Computed values

At the r2SCAN + spin-orbit coupling level, p-type transport in triclinic CeHf7O16 (P1) shows a thermoelectric power at 600 K and a carrier density of 1e+18 cm⁻³ of 742 μV K⁻¹, a thermoelectric power at 600 K and a carrier density of 1e+19 cm⁻³ of 544 μV K⁻¹, a thermoelectric power at 600 K and a carrier density of 1e+20 cm⁻³ of 348 μV K⁻¹ and a thermoelectric power at 600 K and a carrier density of 1e+21 cm⁻³ of 166 μV K⁻¹.
At the r2SCAN + spin-orbit coupling level, conduction electrons in monoclinic ordered Cd0.5Zn0.5Te (Cm) shows a highest power factor normalised by the relaxation time at 900 K with a Seebeck coefficient of magnitude no less than 100 microvolts per K of 6.2 ×10¹⁰ W/(m K² s).
According to HSE06 + spin-orbit coupling, holes in Ca2GeS4 (Pnma) has a thermoelectric power at 900 K and a carrier density of 1e+18 cm⁻³ of 768 μV K⁻¹, a thermoelectric power at 900 K and a carrier density of 1e+19 cm⁻³ of 569 μV K⁻¹, a thermoelectric power at 900 K and a carrier density of 1e+20 cm⁻³ of 371 μV K⁻¹ and a thermoelectric power at 900 K and a carrier density of 1e+21 cm⁻³ of 176 μV K⁻¹.
According to DFT-r2SCAN, monoclinic ZnAuF6 (P2_1/c) (at 300 K) has a median free path ℓ of the phonons that carry heat of 17 nm, a κ-weighted median phonon speed of 2.3 km s⁻¹ and a median relaxation time of heat-carrying phonons of 7.0 ps.
According to DFT-r2SCAN, CdZnGe2P4 (I-4) has a largest linear electro-optic coefficient of 3.94 pm/V, a largest EO figure of merit n³r of 140 pm/V and a largest n³r divided by the dielectric constant along the field of 10.9 pm/V.
At the DFT-r2SCAN level, ZrCoBi (F-43m) (at 300 K) shows a force from third-order IFCs as % of that from second-order IFCs at classical thermal displacements of 12, a four-phonon scattering as a percentage of all scattering of heat-carrying phonons of 4 and an off-diagonal contribution to lattice thermal conductivity in percent of 0.00.
At the HSE06 + spin-orbit coupling level, holes in Y3Ag3SnS8 (R-3m) shows a thermoelectric power at 300 K and a carrier density of 1e+18 cm⁻³ of 590 μV K⁻¹, a thermoelectric power at 300 K and a carrier density of 1e+19 cm⁻³ of 393 μV K⁻¹, a thermoelectric power at 300 K and a carrier density of 1e+20 cm⁻³ of 207 μV K⁻¹ and a thermoelectric power at 300 K and a carrier density of 1e+21 cm⁻³ of 37 μV K⁻¹.
At the DFT-r2SCAN level, BiMoO4F (C2/m) shows a phonon contribution to the Helmholtz free energy (T = 50 K) of 59 meV per atom, a phonon contribution to the Helmholtz free energy (T = 100 K) of 55 meV per atom, a phonon contribution to the Helmholtz free energy (T = 200 K) of 39 meV per atom, a phonon contribution to the Helmholtz free energy (T = 298 K) of 14 meV per atom, a phonon contribution to the Helmholtz free energy (T = 600 K) of -98 meV per atom and a phonon contribution to the Helmholtz free energy (T = 1000 K) of -303 meV per atom.
At the r2SCAN + spin-orbit coupling level, conduction electrons in trigonal Bi2O2S (P-3m1) shows a thermoelectric power at 300 K and a carrier density of 1e+18 cm⁻³ of -435 μV K⁻¹, a thermoelectric power at 300 K and a carrier density of 1e+19 cm⁻³ of -250 μV K⁻¹, a thermoelectric power at 300 K and a carrier density of 1e+20 cm⁻³ of -152 μV K⁻¹ and a thermoelectric power at 300 K and a carrier density of 1e+21 cm⁻³ of -71 μV K⁻¹.
At the r2SCAN + spin-orbit coupling level, holes in Na2PdC2 (P-3m1) (remark: The undoped crystal's own electrons and holes change the coefficient by 10 μV/K or more up to 10¹⁹ per cm³ at 900 K, and the second set's often at heavier doping and lower temperature too. Those values hang on the gap, and on giving electrons and holes the same relaxation time. r2SCAN usually makes a gap too narrow. HSE06 gives these bands a gap of 1.49 eV) shows a thermoelectric power at 900 K and a carrier density of 1e+18 cm⁻³ of 135 μV K⁻¹, a thermoelectric power at 900 K and a carrier density of 1e+19 cm⁻³ of 605 μV K⁻¹, a thermoelectric power at 900 K and a carrier density of 1e+20 cm⁻³ of 428 μV K⁻¹ and a thermoelectric power at 900 K and a carrier density of 1e+21 cm⁻³ of 236 μV K⁻¹.
At the r2SCAN+rVV10 level, antiperovskite Sr3BiN shows a Sr-projected ⟨ωph⟩ of 111 1/cm, a Bi-projected ⟨ωph⟩ of 65 1/cm and a N-projected ⟨ωph⟩ of 327 1/cm.
At the DFT-r2SCAN level, trigonal AgMgIrF6 (P-31c) shows an Ag-projected ⟨ωph⟩ of 86 1/cm, a Mg-projected ⟨ωph⟩ of 333 1/cm, an Ir-projected ⟨ωph⟩ of 172 1/cm and a F-projected ⟨ωph⟩ of 318 1/cm.
According to DFT-r2SCAN, BaIn2O4 (Pnma) has a Ba root mean square displacement (1D RMSD) at 298 K of 0.075 Å, an In root mean square displacement (1D RMSD) at 298 K of 0.066 Å and an O root mean square displacement (1D RMSD) at 298 K of 0.079 Å.
At the r2SCAN + spin-orbit coupling level, triclinic Ba2Te3 (P-1) (remark: The undoped crystal's own electrons and holes change the coefficient by 10 μV/K or more up to 10¹⁸ per cm³ at 900 K, and the second set's often at heavier doping and lower temperature too. Those values hang on the gap, and on giving electrons and holes the same relaxation time. r2SCAN usually makes a gap too narrow. HSE06 gives these bands a gap of 1.41 eV) shows an intrinsic carrier concentration at 600 K of 5.7e+15 cm^-3 and an intrinsic carrier concentration at 900 K of 3.3e+17 cm^-3.
According to HSE06 + spin-orbit coupling, electrons in Li2SrTa2O7 (I4/mmm) has a thermoelectric power at 900 K and a carrier density of 1e+18 cm⁻³ of -611 μV K⁻¹, a thermoelectric power at 900 K and a carrier density of 1e+19 cm⁻³ of -413 μV K⁻¹, a thermoelectric power at 900 K and a carrier density of 1e+20 cm⁻³ of -221 μV K⁻¹ and a thermoelectric power at 900 K and a carrier density of 1e+21 cm⁻³ of -61 μV K⁻¹.
According to HSE06 + spin-orbit coupling, trigonal ordered Mg0.5Hg0.5S (P3m1) has an intrinsic carrier concentration at 900 K of 9.9e+14 cm^-3.
At the DFT-r2SCAN level, rock-salt TiN shows a mean on-site interatomic force constant (IFC) for Ti of 197 N/m and a mean on-site interatomic force constant (IFC) for N of 240 N/m.
At the HSE06 + spin-orbit coupling level, holes in Au7P10I (P-31m) shows a thermoelectric power at 300 K and a carrier density of 1e+18 cm⁻³ of 604 μV K⁻¹, a thermoelectric power at 300 K and a carrier density of 1e+19 cm⁻³ of 406 μV K⁻¹, a thermoelectric power at 300 K and a carrier density of 1e+20 cm⁻³ of 213 μV K⁻¹ and a thermoelectric power at 300 K and a carrier density of 1e+21 cm⁻³ of 46 μV K⁻¹.
At the r2SCAN+U level, orthorhombic MnFeGaO4 (Imma) shows a Mn root mean square displacement (1D RMSD) at 0 K of 0.042 Å, a Fe root mean square displacement (1D RMSD) at 0 K of 0.039 Å, a Ga root mean square displacement (1D RMSD) at 0 K of 0.037 Å and an O root mean square displacement (1D RMSD) at 0 K of 0.053 Å.
In experiments on AgBF4 (Pnma), the volume is 12.09 Å³/atom (diffraction). At the DFT-r2SCAN level, orthorhombic AgBF4 (Pnma) shows a volume of 11.8 Å3/atom.
According to DFT-r2SCAN, rhombohedral SmZnPO (R-3m) has a static dielectric constant ε0 of 17.7.
According to DFT-r2SCAN, hexagonal NdNiP (P6_3/mmc) has an a-axis plasma energy of 3.5 eV and a c-axis plasma frequency of 2.1 eV.
According to DFT-r2SCAN, rhombohedral Ag6AlF12 (R-3) has an Ag root mean square displacement (1D RMSD) at 0 K of 0.045 Å, an Al root mean square displacement (1D RMSD) at 0 K of 0.049 Å and a F root mean square displacement (1D RMSD) at 0 K of 0.075 Å.
According to DFT-r2SCAN, monoclinic KLiZnO2 (C2/m) has a phonon contribution to the Helmholtz free energy (T = 50 K) of 57 meV per atom, a phonon contribution to the Helmholtz free energy (T = 100 K) of 55 meV per atom, a phonon contribution to the Helmholtz free energy (T = 200 K) of 44 meV per atom, a phonon contribution to the Helmholtz free energy (T = 298 K) of 25 meV per atom, a phonon contribution to the Helmholtz free energy (T = 600 K) of -72 meV per atom and a phonon contribution to the Helmholtz free energy (T = 1000 K) of -256 meV per atom.